DFT results

Within HSE06, Nb2Sn2O7 [Pbcn, no. 60] is found to have a calculated band-gap energy of 2.9 eV. When Nb2Sn2O7 (Fd-3m) is measured, the band gap is 2.3 eV (powder, diffuse reflectance absorption edge). Within r²SCAN+rVV10, the (11-20) surface plane of Rh3Te8 [R-3, no. 148] is found to have a work function of 4.9 eV. Zr3Sc2H4S2 [I4/mmm, no. 139] was studied in HSE06, where its calculated band-gap energy equals 0.0 eV. H2Si2O3 [R-3m] was studied in r²SCAN+D4, where its crystal density equals 2.09 g/cc and its E_compound − E_competing phases equals 28 meV per atom. As measured, H2Si2O3 (R-3) has a density of 1.88 g/cm³ (293 K). Hf7Ge16SiO48 [P2, no. 3] was studied in HSE06, where its calculated band-gap energy equals 5.7 eV. Zn7Cd5Se8S4 [P1, no. 1] was studied in r2SCAN, where its K0 equals 62 GPa. Within r2SCAN, Al5W3B [Cmcm, no. 63] is found to have an E_form of -0.1 eV per atom. Within rev-vdW-DF2, In3ZnTe5 [P3m1, no. 156] is found to have an E_form of -0.2 eV per atom. Within r2SCAN, Zr3AlSi2Se2S [Pmmn, no. 59] is found to have a magnetic moment per atom of 0.0 μB per atom. Al2PtIr2Ta3Sb [I-4m2, no. 119] was studied in r²SCANh, where its calculated Eg (direct) equals 0.88 eV, its calculated Eg^SOC equals 0.88 eV, its crystal density equals 12.86 g/cc and its E_compound − E_competing phases equals 4 meV per atom. Within r2SCAN, IrSe2 [Pa-3] is found to have an E_form of -0.3 eV per atom. Within r2SCAN, Co2Mo2W3Sc4Li2Na [P4/mmm, no. 123] is found to have a crystal density of 6.77 g/cc, an E_compound − E_competing phases of 48 meV per atom, a cohesion energy of 4.68 eV per atom and a density of states at the Fermi energy of 0.51 per eV per atom. TiNb3O4 [Pm-3n] was studied in r2SCAN, where its E_form equals -2.4 eV per atom. Within r2SCAN, TiAlO3F [P42/m, no. 84] is found to have a magnetic moment per atom of 0.0 μB per atom. Within r2SCAN, Fe24TeS47 [Pm, no. 6] is found to have a crystal density of 5.03 g/cc, an E_compound − E_competing phases of 20 meV per atom and a cohesion energy of 3.99 eV per atom. The (0001) surface plane of InCdNi3S2 [R-3m, no. 166] was studied in r2SCAN, where its energy of hydrogen adsorption with the regularized-restored SCAN (r²SCAN) functional equals -0.19 eV. Hf5Sn7O24 [P1] was studied in r²SCAN+rVV10, where its K0 equals 199 GPa. PtCu24Sr7O32 [Cmm2, no. 35] was studied in r²SCAN+U, where its magnetic moment per atom equals 0.0 μB per atom. Within r2SCAN, the (0001) surface plane of Ir2Co [P-3m1, no. 164] (slab: large) is found to have an energy of fluorine adsorption with the regularized-restored SCAN (r²SCAN) functional of 0.57 eV. B2 PtSc was studied in PBEsol, where its area-averaged γ of the equilibrium crystal shape (ECS) equals 1.35 J m⁻², its flatness of the equilibrium crystal habit equals 1, its elongation of the equilibrium crystal habit equals 1, its sphericity of the equilibrium crystal shape equals 0.93 and its 5 nm particle formation energy equals -1.018 eV per atom. Within r²SCAN+rVV10, against HSE06's band edges, a hydrogen interstitial defect (H_i) in GaCuGeSiP4 [I-4, no. 82] is found to have a donor energy level below the bottom of the conduction band of 0.61 eV, an acceptor ionisation energy (EA − EV) of 0.89 eV, a distance of the deepest charge transition level from the closer band edge of 0.61 eV and a formation energy of interstitial H⁺ with the Fermi level at the valence band maximum of 1.13 eV. KScC2O6 [R-3c, no. 167] was studied in r2SCAN, where its E_form equals -2.3 eV per atom. Within r²SCAN+D4, Lu2S3 (lutetium sulfide) [C2/m, no. 12] is found to have a shear modulus of 21 GPa and a modulus of elasticity of 53 GPa. InCd7P16 [P1, no. 1] was studied in r²SCANh, where its calculated band-gap energy equals 1.1 eV. Within r2SCAN, TcSn4Ti14CeO40 [P-1, no. 2] is found to have a shear modulus of 97 GPa and a modulus of elasticity of 248 GPa. Within r²SCAN+rVV10, the (132) surface plane of InZn2AsSe2 [Imm2, no. 44] is found to have a specific surface energy of 0.6 J m⁻². The (11-20) surface plane of CdMgSr2Sb2Te [R3m, no. 160] was studied in r²SCAN+rVV10, where its specific surface energy equals 0.7 J m⁻². Within r²SCAN+U, Ni4GeO6 [C2/m, no. 12] is found to have a K0 of 177 GPa. The (110) surface plane of Tl2Si2O7 [C2/m, no. 12] was studied in r²SCAN+rVV10, where its ionization potential (semilocal DFT) equals 7.24 eV and its EA (semi-local DFT) equals 5.60 eV. Within r2SCAN, a neutral nitrogen vacancy (V_N) in TiMn3N4 [I-42m, no. 121] is found to have a vacancy-induced change in total magnetic moment of 1 μB. Within r2SCAN, Zr4InN5 [R-3m, no. 166] is found to have a crystal density of 6.69 g/cc, an E_compound − E_competing phases of 69 meV per atom, a cohesion energy of 6.50 eV per atom and a density of states at the Fermi energy of 0.18 per eV per atom. The (100) surface plane of ThInCa2Te4 [I4/mmm, no. 139] was studied in r²SCAN+rVV10, where its work function equals 2.9 eV.